{"formula": "antiperovskite Mn3AgN", "sg": "Pm-3m", "xc": "r²SCAN", "atomic volume [A^3/atom]": 13.0, "experiment": "volume 12.99 Å³/atom (diffraction)"}
{"formula": "TeO2", "sg": "Pnma", "xc": "r2SCAN+rVV10", "atomic volume [A^3/atom]": 14.2, "experiment": "TeO2 (P41212): volume 14.66 Å³/atom (diffraction)"}
{"formula": "Ba2CuSbI2", "sg": "#160", "xc": "r2SCAN+rVV10", "atomic volume [A^3/atom]": 38.5}
{"formula": "La3Hg4Ge", "sg": "#140", "xc": "r²SCAN", "atomic volume [A^3/atom]": 27.7}